Calculated properties

DFT-HSE06 run on MnMgS₂ (Cm) (remark: not the ground state) finished: magnetic moment per atom = 1.25 Bohr magnetons per atom
DFT-PBE run on NbYBe₂Si₂ (P-3m1), Be_Si⁰, 24 atoms per supercell finished: average displacement of first-nearest-neighbor atoms away from the defect site = -0.067 Å, maximum host-atom displacement = 0.070 Å
DFT (LDA) run on Al2CTe, (11-20) film, about 7 Å thick (on the ordered crystal's own axes), with Se for the outermost Te finished: E_vac − E_CBM = 4.13 eV
DFT-PBEsol run on TiHfTe₄, sheet finished: E_vac − EF = 4.81 eV
DFT-r2SCAN run on B1 YP finished: computed energy gap = 0.00 eV [experiment: band gap 1.0 eV]
DFT-r2SCAN run on ZrHfSe₆, sheet finished: E_form = -1.19 eV/atom
DFT-r2SCAN run on MoW (010) (Pmm2), d_slab = 20.0 Å finished: mean density of states in a window of roughly ±0.2 eV centred on EF = 0.597 states/eV per atom
PET-OMat-S (machine-learned potential) run on Pb3Ti2SnO9 (Pm), neutral Pb vacancy (site 3 of 3), 30-atom cell, from the pure elements finished: formation energy E_f = 3.84 eV
DFT-PBEsol run on MgZnO2 (Pmn21), neutral Zn vacancy, under +2% of biaxial strain in the (001) plane ({0001} on the underlying hexagonal axes), 32-atom cell finished: total magnetic moment per cell = 2 μB, largest local magnetic moment (spin contribution) = 0.279 μB
r²SCAN+rVV10 run on GeBiSbS₄ (R3m), Bi_Ge⁰, 28 atoms per supercell finished: computed widest gap in the density of states around EF = 0.271 eV, computed gap between the highest occupied and lowest unoccupied levels = 0.000 eV
DFT-PBE run on NiIrSi₂ (Pmn2₁) finished: unit-cell edge length a = 3.475 Å, b = 5.265 Å, lattice parameter c = 5.919 Å, mass density = 9.418 g/cm^3, average nearest-neighbor distance = 2.369 Å, shortest interatomic contact = 2.361 Å
DFT-PBE run on GeSiC2 (I-42d), (110) surface, 11.1 Å film, hydrogen-capped finished: IP = 4.79 eV
PW91 run on AlSc₅N₆ (100) (C2/m), d_slab = 20.1 Å (remark: doubtful: it includes the strain energy of another functional's geometry) finished: surface formation energy = 1.06 J m-2
r²SCAN+D3(BJ) run on ZrHfS₂Se₂ (Pm), Hᵢ⁰, 24 atoms per supercell finished: computed widest gap in the density of states around EF = 0.880 eV, computed gap between the highest occupied and lowest unoccupied levels = 0.000 eV
DFT-PBE run on β-Sn3N4 (P63/m) finished: unit-cell edge length a = 8.941 Å, lattice parameter c = 3.471 Å
RPBE run on ZnHgTe2 (P-4m2) finished: θD^el = 167.5 K
DFT-PBEsol run on antifluorite SnMg₂ (111) (Fm-3m), d_slab = 11.7 Å finished: surface formation energy = 0.51 J m-2
DFT-HSE06 run on cubic Ag₂O (111) (Pn-3m), d_slab = 5.4 Å finished: IP = 5.96 eV
DFT (LDA) run on NbMoSe4, Ga substituting for Nb in a sheet, 16.7% Ga finished: E_vac − EF = 5.69 eV
DFT-r2SCAN run on face-centered cubic Sn, Va_Sn⁰, 27 atoms per supercell (remark: doubtful) finished: mean density of states in a window of roughly ±0.4 eV centred on EF = 0.570 states/eV per atom
rSCAN run on Ta2TiGe2Si4 (C222) (remark: doubtful: it includes the strain energy of another functional's geometry) finished: Ta₃Ge₂Si₄–Ti₃Ge₂Si₄ mixing energy (C222 endmembers as reference) = -26.37 meV atom⁻¹
DFT-PBE run on Mo (Im-3m) finished: mean density of states in a window of roughly ±0.4 eV centred on EF = 0.654 states/eV per atom, orientationally averaged unscreened plasma frequency = 8.552 eV, directionally averaged resistivity–mean free path product = 6.055 10⁻¹⁶ Ω m² [experiment: plasma energy 7.46 eV (Drude fit by eye to infrared optical constants); Mo (Im-3m): product of resistivity and mean free path 6.2 10⁻¹⁶ Ω m² (film, 295 K, by Fuchs' model, Fuchs-Sondheimer fit of resistivity against thickness)]
DFT-PBEsol run on ZnSiN₂ (P3m1) finished: elastic constant C13 = 90.84 GPa, elastic constant C33 = 401.6 GPa, elastic constant C44 = 73.02 GPa
EAM (force field) run on W₃Ti (Fm-3m) finished: mean atomic volume = 16.3 Å^3/atom
PET-OMat-S (machine-learned potential) run on SnGeSiN₄ (P2₁/m), Sb_Sn, 1 of 4 replaced finished: ΔE_sub = 1.56 eV
DFT-PBE run on ZrHfN₂ (P-6m2) (remark: doubtful) finished: avg. Fermi velocity vF = 4.740 10⁵ m/s
DFT-PBEsol run on CoFe₂, (010) film, ~8 Å slab cut parallel to {110} of the cubic parent structure, with Ru occupying the outermost Fe sites finished: mean density of states in a window of roughly ±0.2 eV centred on EF = 1.297 states/eV per atom, spin polarisation near the Fermi level = -6.97 %, largest local magnetic moment (spin contribution) = 2.332 μB
WC run on Y2O3 (R-3c), (0001) surface, 7.5 Å film (remark: doubtful: it includes the strain energy of another functional's geometry) finished: surface formation energy = 1.55 J m-2 [experiment: Y2O3 (cubic, Ia-3): mean surface energy 1.66 J/m² (surface enthalpy)]
DFT-PBEsol run on TaAgS₃ (Cmcm) finished: mean density of states in a window of roughly ±0.4 eV centred on EF = 0.064 states/eV per atom
DFT-PBE run on orthorhombic NiGe (001), d_slab = 5.8 Å finished: mean density of states in a window of roughly ±0.2 eV centred on EF = 0.566 states/eV per atom
r²SCAN+D3(BJ) run on Mo₂W₂S₅Se₃ (P3m1), Br_Se (site 2 of 3), 1 of 9 replaced finished: computed widest gap in the density of states around EF = 0.406 eV, computed gap between the highest occupied and lowest unoccupied levels = 0.000 eV
PBE+D3(BJ) run on GaInSe₂ (P-3m1), sheet, number of layers: 4 finished: E_vac − E_CBM = 4.45 eV